First-principles data

1. Pt3Pd3GeSi2 in P-62m, +1.2% isotropic strain within the (0001) plane: LAK density of states within about 0.2 eV of the Fermi level 0.178 states/eV per atom
2. GaAl5P3As3 in Cm: GFN1-xTB (tight binding) volume 21.7 Å³/atom
3. BaCuPbO4 in I4mm: SevenNet-l3i5 (machine-learned potential) lowest optical phonon at the zone centre (negative if imaginary) -47.25 cm⁻¹
4. Na2HgSiO4 in C2221: MACE-MPA-0 (machine-learned potential) (remark: without LO-TO splitting) highest zone-center phonon frequency 826 cm-1
5. WSe3 in P4/ncc: r2SCAN+D3(BJ) formation energy -0.13 eV/atom
6. CrW2CN2 in Amm2, +1% uniaxial deformation along [100]: PET-OMat-S (machine-learned potential) energy relative to the unstrained cell 2.233 meV/atom, uniaxial stress, positive in tension 7.306 GPa
7. Nd2NiO4 in Fmmm, 5 GPa: CHGNet 0.3.0 (machine-learned potential) volume 12.8 Å³/atom; vs lab value: Nd2NiO4 (Cmce) at ambient pressure: volume = 12.98 Å³/atom (diffraction)
8. SrCa2F6 in I4/mmm: PBE static dielectric constant 8.8
9. BaPbTi2O6 in P4/mmm, in the unit cell of BaPbZr2O6: PBE (remark: doubtful) mean electron effective mass 0.77 m_e
10. ordered Cd0.5Zn0.5Te in R3m: PBE (remark: without LO-TO splitting) highest zone-center phonon frequency 165 cm-1
11. MnFe2Ni3 in C2/m, -1.5% biaxial strain in the (100) plane, other dimensions held: BLYP theoretical band gap 0.00 eV
12. SnO in Pmn21, -3% biaxial strain in the (010) plane: LAK hole mass (harmonic mean over directions) 0.969 m_e
13. Au: PET-OMat-S (machine-learned potential) longitudinal speed of sound in a polycrystal 2.723 km/s, transverse speed of sound in a polycrystal 0.389 km/s, elastic Debye temperature 50.68 K; vs lab value: longitudinal speed of sound = 3240 m/s, or 3.24 km/s (293 K, hard drawn), transverse speed of sound = 1.2 km/s (polycrystal, 295 K), Debye temperature = 165 K (low-temperature value)
14. ordered Sc0.6Ga0.4N in I4/mmm: MACE-MPA-0 (machine-learned potential) formation energy -1.16 eV/atom
15. LaYSc2O6 in P4/mmm: r2SCAN mean electron effective mass 0.63 m_e
16. β-Ga2O3 in C2/m, under +2.25% shear between [001] and [010]: GFN1-xTB (tight binding) energy relative to the unstrained cell 0.053 meV/atom, shear stress 0.052 GPa